DFT results

Crystal & Space group & Theory & Remark & Result & experiment \\
\hline
ZrMn2Fe4Sn6 & No. 65 & DFT-r2SCAN & - & site magnetic moment (max.) 3.43 μB; saturation magnetization 0.00 T; unsigned degree of spin polarisation at E_F 0.00 %; FM stabilisation energy against the most favourable competing order -7 meV per magnetic atom & - \\
MnInPO4 & No. 33 & r2SCAN+U & - & site magnetic moment (max.) 4.07 μB; saturation magnetization 0.00 T; FM stabilisation energy against the most favourable competing order -5 meV per magnetic atom & - \\
FeNiSi2 & P21 & DFT-r2SCAN & the magnetic order is undecided & site magnetic moment (max.) 0.50 μB; saturation magnetization 0.00 T; unsigned degree of spin polarisation at E_F 0.00 %; FM stabilisation energy against the most favourable competing order -2 meV per magnetic atom & - \\
Sr2Ca4Mn5TiO18 & P-3 & r2SCAN+U & - & site magnetic moment (max.) 2.54 μB; saturation magnetization 0.00 T; FM stabilisation energy against the most favourable competing order -28 meV per magnetic atom & - \\
CeCmO4 & No. 129 & DFT-r2SCAN & the magnetic order is undecided & site magnetic moment (max.) 5.89 μB; saturation magnetization 0.88 T; unsigned degree of spin polarisation at E_F 100 %; FM stabilisation energy against the most favourable competing order 0.0 meV per magnetic atom & - \\
RhPt2Cu & No. 123 & DFT-r2SCAN & - & site magnetic moment (max.) 1.11 μB; saturation magnetization 0.38 T; unsigned degree of spin polarisation at E_F 8 %; FM stabilisation energy against the most favourable competing order 24 meV per magnetic atom & - \\
Rb5Ti8O18 & No. 6 & DFT-r2SCAN & the magnetic order is undecided & site magnetic moment (max.) 0.17 μB; saturation magnetization 0.01 T; unsigned degree of spin polarisation at E_F 41 %; FM stabilisation energy against the most favourable competing order -3 meV per magnetic atom & - \\
CeNbO4 & No. 141 & DFT-r2SCAN & the magnetic order is undecided & site magnetic moment (max.) 0.94 μB; saturation magnetization 0.12 T; FM stabilisation energy against the most favourable competing order 0.0 meV per magnetic atom & - \\
MnCr2O4 & Fd-3m & DFT-r2SCAN & - & site magnetic moment (max.) 3.93 μB; saturation magnetization 0.31 T; FM stabilisation energy against the most favourable competing order -46 meV per magnetic atom & saturation moment per atom 0.1714 μB (net low-temperature moment based on neutron diffraction) \\
TiNb4Se8 & P63/mmc & r2SCAN+rVV10 & - & site magnetic moment (max.) 0.60 μB; saturation magnetization 0.01 T; unsigned degree of spin polarisation at E_F 44 %; FM stabilisation energy against the most favourable competing order 26 meV per magnetic atom & - \\
CoRh4Ge2 & No. 123 & DFT-r2SCAN & the magnetic order is undecided & site magnetic moment (max.) 1.96 μB; saturation magnetization 0.00 T; unsigned degree of spin polarisation at E_F 0.00 %; FM stabilisation energy against the most favourable competing order -2 meV per magnetic atom & - \\
Gd3HfO5N & No. 36 & DFT-r2SCAN & - & site magnetic moment (max.) 6.86 μB; saturation magnetization 0.00 T; FM stabilisation energy against the most favourable competing order -4 meV per magnetic atom & - \\
CoZn & No. 123 & DFT-r2SCAN & - & site magnetic moment (max.) 1.49 μB; saturation magnetization 0.67 T; unsigned degree of spin polarisation at E_F 1 %; FM stabilisation energy against the most favourable competing order 27.1 meV per magnetic atom & - \\
Co16Si15As & No. 146 & DFT-r2SCAN & - & site magnetic moment (max.) 1.39 μB; saturation magnetization 0.09 T; unsigned degree of spin polarisation at E_F 9 %; FM stabilisation energy against the most favourable competing order 7 meV per magnetic atom & - \\
MnO2 & No. 58 & r2SCAN+U & - & site magnetic moment (max.) 2.70 μB; saturation magnetization 0.00 T; FM stabilisation energy against the most favourable competing order -15 meV per magnetic atom & MnO2 (P42/mnm): ordered moment 2.34 μB (for Mn) \\
Ca7MoO7 & No. 129 & DFT-r2SCAN & - & site magnetic moment (max.) 0.59 μB; saturation magnetization 0.00 T; FM stabilisation energy against the most favourable competing order -20 meV per magnetic atom & - \\
Mn3O2(TeO3)2 & No. 5 & r2SCAN+U+rVV10 & the magnetic order is undecided & site magnetic moment (max.) 4.12 μB; saturation magnetization 0.20 T; FM stabilisation energy against the most favourable competing order -19.5 meV per magnetic atom & - \\
Mg6VMn3Fe5H30 & No. 1 & DFT-r2SCAN & the magnetic order is undecided & site magnetic moment (max.) 3.92 μB; saturation magnetization 0.29 T; FM stabilisation energy against the most favourable competing order -5 meV per magnetic atom & - \\
ZnV7O17 & No. 5 & r2SCAN+U & the magnetic order is undecided & site magnetic moment (max.) 0.68 μB; saturation magnetization 0.10 T; FM stabilisation energy against the most favourable competing order 0.0 meV per magnetic atom & - \\
FeNi12Ga2Sb & No. 139 & DFT-r2SCAN & - & site magnetic moment (max.) 3.27 μB; saturation magnetization 0.50 T; unsigned degree of spin polarisation at E_F 50 %; FM stabilisation energy against the most favourable competing order 210 meV per magnetic atom & - \\
Sr2La3Ge3 & No. 193 & r2SCAN+rVV10 & the magnetic order is undecided & site magnetic moment (max.) 0.08 μB; saturation magnetization 0.05 T; unsigned degree of spin polarisation at E_F 21 % & - \\
AgPb7Al16Se16S16 & No. 3 & HSEsol & the magnetic order is undecided & site magnetic moment (max.) 0.24 μB; saturation magnetization 0.01 T & - \\
Ba7Cu2Bi & No. 156 & r2SCAN+rVV10 & - & site magnetic moment (max.) 0.09 μB; saturation magnetization 0.02 T; unsigned degree of spin polarisation at E_F 63 % & - \\
WCrGe & No. 139 & DFT-r2SCAN & - & site magnetic moment (max.) 1.28 μB; saturation magnetization 0.00 T; unsigned degree of spin polarisation at E_F 0.00 %; FM stabilisation energy against the most favourable competing order -47 meV per magnetic atom & - \\